Calculated properties

At the r²SCAN level, ZnScGaO4 (P2/m) (no spin) shows a volume of 11.3 Å³ per atom.
According to rev-vdW-DF2, Pt4Br7F9 (P2, #3) has a volume of 19.6 Å³ per atom.
At the r²SCAN level, CaAu2ZrO4 (P2/c) shows a volume of 15.5 Å³ per atom.
According to r2SCAN+U, Cu3VO4 (Pmn21) has a volume of 11.1 Å³ per atom.
According to r2SCAN+rVV10, In22TcSiAs8Te24 (Cm, #8) has a volume of 33.2 Å³ per atom.
At the r2SCAN+U level, Ti18Ta2O41 (C2, #5) shows a volume of 11.4 Å³ per atom.
According to r2SCAN+rVV10, SrZn4Te5 (P213, #198) has a volume of 29.2 Å³ per atom.
According to HSE, RhVO4 (rhodium vanadate) (I41md, #109) has a volume of 10.0 Å³ per atom.
At the HSE level, PbNiO3 (lead nickelate) (Pnma, #62) shows a volume of 11.2 Å³ per atom.
According to r2SCAN+rVV10, Th2CdZnAs2N2 (P2/m, #10) has a volume of 19.8 Å³ per atom.
Experimentally, ZnIn2S4 (R3m) has a volume of 22.90 Å³/atom (diffraction). At the r2SCAN+rVV10 level, ZnIn2S4 (ZIS) (I-4, #82) shows a volume of 23.6 Å³ per atom.
According to r²SCAN, Pd2CuHg2 (I4/mmm, #139) has a volume of 17.0 Å³ per atom.
In the lab, Pb2BiVO6 (Pc) shows a volume of 16.36 Å³/atom (diffraction). According to r²SCAN, Pb2BiVO6 (Cmc21, #36) has a volume of 16.5 Å³ per atom.
At the r2SCAN+rVV10 level, CsHf4Ta2Te2Se2 (P-4m2, #115) shows a volume of 27.0 Å³ per atom.
At the r²SCAN level, ScHf4Ti4N11 (P-1, #2) shows a volume of 11.4 Å³ per atom.
According to r²SCAN, SrNi4Sb2 (I4/mcm, #140) has a volume of 16.8 Å³ per atom.
According to r²SCAN, PbCdTeO6 (P-31c, #163) has a volume of 12.8 Å³ per atom.
Experiment gives C4H4O4N4 (Pna21) a volume of 10.91 Å³/atom (293 K, diffraction). According to r2SCAN+rVV10, C4H4O4N4 (Pna21, #33) has a volume of 9.9 Å³ per atom.
In the lab, Ba2InAlO5 (P63/mmc) shows a volume of 15.78 Å³/atom (diffraction). According to HSE, Ba2InAlO5 (I4/mmm) has a volume of 15.3 Å³ per atom.
At the r2SCAN+rVV10 level, Sr2ScGaSiO3 (P4/nmm, #129) shows a volume of 16.7 Å³ per atom.
At the r²SCAN level, BeAl2SiO6 (Cmcm, #63) shows a volume of 8.5 Å³ per atom.
At the r²SCAN level, V4C3S2 (P-3m1, #164) shows a volume of 11.8 Å³ per atom.
According to r2SCAN+rVV10, Cs3Sc8S12 (P2/m) has a volume of 23.5 Å³ per atom.
At the r2SCAN+U level, Mg2ZrV2O6 (Pnma, #62) shows a volume of 10.8 Å³ per atom.